Simulation summary

| Compound | Symmetry | System | Theory | Remark | Result | measured |
|---|---|---|---|---|---|---|
| tetragonal Co$_3$Pt$_5$ | P4/mmm, no. 123 | - | HSE12s | - | density of states within about 0.2 eV of the Fermi level 0.294 states/eV per atom; spin polarisation near the Fermi level -15.18 %; largest spin moment on one atom 2.559 μB | - |
| tetragonal Mo$_5$Ni$_4$ | I4/mmm, no. 139 | uniaxial [110] strain of +2% | GGA-PBEsol | - | density of states within about 0.2 eV of the Fermi level 0.940 states/eV per atom; energy relative to the unstrained cell 2.701 meV/atom; uniaxial stress, positive in tension 3.123 GPa | - |
| trigonal Sn$_2$PtTe$_6$ | P$\bar{3}$m1, no. 164 | -2.4% (10$\bar{1}$0) biaxial strain | rev-vdW-DF2 | - | density of states within about 0.2 eV of the Fermi level 0.514 states/eV per atom; mean in-plane stress, positive in tension -1.744 GPa | - |
| tetragonal Pt$_4$Au$_3$Sn | I4/mmm, no. 139 | cell parameters taken from Pt$_4$Cu$_3$Sn | DFT-LDA | - | density of states within about 0.2 eV of the Fermi level 0.320 states/eV per atom | - |
| monoclinic Ag$_2$AuIn$_4$ | C2/m, no. 12 | cell parameters taken from Pd$_2$AuIn$_4$ | HSE | - | density of states within about 0.2 eV of the Fermi level 0.294 states/eV per atom | - |
| tetragonal HfRh$_4$In$_2$Si | P4/mmm, no. 123 | +1% (001) biaxial strain | r2SCAN-L | - | density of states within about 0.2 eV of the Fermi level 0.535 states/eV per atom | - |
| V2NiAl2B2 | Cmmm | - | r²SCAN | - | density of states within about 0.2 eV of the Fermi level 0.590 states/eV per atom | - |
| Co7Au | Fm-3m | - | DFT-LDA | - | density of states within about 0.2 eV of the Fermi level 1.168 states/eV per atom; spin polarisation near the Fermi level -75.06 %; largest spin moment on one atom 1.631 μB | - |
| tetragonal TiCo$_2$Al | P4/mmm, no. 123 | cell parameters taken from TiRu$_2$Al | r²SCAN | - | density of states within about 0.2 eV of the Fermi level 0.413 states/eV per atom; mean Fermi velocity 4.288 10⁵ m/s; spin polarisation near the Fermi level 46.20 %; largest spin moment on one atom 1.104 μB | unstrained TiCo2Al (Fm-3m): ordered moment 0.35 μB (for Co) |
| Ca2Li5Al2 | P4/mmm | - | optB88-vdW | doubtful | density of states within about 0.2 eV of the Fermi level 0.513 states/eV per atom | - |
| BaAg2SbSi | I4mm | - | HSE | - | density of states within about 0.2 eV of the Fermi level 0.218 states/eV per atom | - |
| trigonal TaWSi$_2$C$_4$ | P3m1, no. 156 | - | GGA-PBEsol | - | density of states within about 0.2 eV of the Fermi level 0.306 states/eV per atom | - |
| orthorhombic Ag$_9$Zn | Pmmm, no. 47 | - | MGGAC | doubtful: the k-mesh, or the interpolation on it, may be too coarse | density of states within about 0.2 eV of the Fermi level 0.272 states/eV per atom | - |
| trigonal Ti$_2$ZrSeTe$_5$ | P3m1, no. 156 | cell parameters taken from Hf$_2$ZrSeTe$_5$ | DFT-LDA | - | density of states within about 0.2 eV of the Fermi level 0.531 states/eV per atom | - |
| tetragonal Pt$_5$CuP | P4/mmm, no. 123 | +2.4% strain along [100], no Poisson relaxation | LAK | - | density of states within about 0.2 eV of the Fermi level 0.744 states/eV per atom | - |
| Mg5Zr4 | I4/mmm | -2% biaxial strain in the (110) plane | TASK | - | density of states within about 0.2 eV of the Fermi level 0.535 states/eV per atom | - |
| HfSnPtTe6 | Cm | - | GGA-PBEsol | - | density of states within about 0.2 eV of the Fermi level 0.322 states/eV per atom | - |
| cubic BaMoSe$_3$ | Pm$\bar{3}$m, no. 221 | - | AM05 | - | density of states within about 0.2 eV of the Fermi level 0.693 states/eV per atom | - |
| Mn6FeGaN2 | Fm-3m | - | GGA-PBEsol | - | density of states within about 0.2 eV of the Fermi level 0.865 states/eV per atom; spin polarisation near the Fermi level -12.76 %; largest spin moment on one atom 2.571 μB | - |
| tetragonal MnNi$_5$Al$_4$ | P4/mmm, no. 123 | - | PBEsol+SOC | - | density of states within about 0.2 eV of the Fermi level 0.508 states/eV per atom; largest spin moment on one atom 3.411 μB; largest orbital moment on one atom, in size 0.024 μB | - |
| hexagonal TiMoMgC | P6$_3$mc, no. 186 | - | DFT-LDA | - | density of states within about 0.2 eV of the Fermi level 0.669 states/eV per atom | - |
| monoclinic AuCu$_2$Sn$_4$ | C2/m, no. 12 | - | rev-vdW-DF2 | - | density of states within about 0.2 eV of the Fermi level 0.376 states/eV per atom | - |
| LiNa2F6 | P321 | - | GGA-PBEsol | - | density of states within about 0.2 eV of the Fermi level 1.740 states/eV per atom | - |
| hexagonal Mn$_4$CuC$_2$As | P$\bar{6}$m2, no. 187 | - | HSE | - | density of states within about 0.2 eV of the Fermi level 0.382 states/eV per atom; spin polarisation near the Fermi level -0.56 %; largest spin moment on one atom 3.517 μB | - |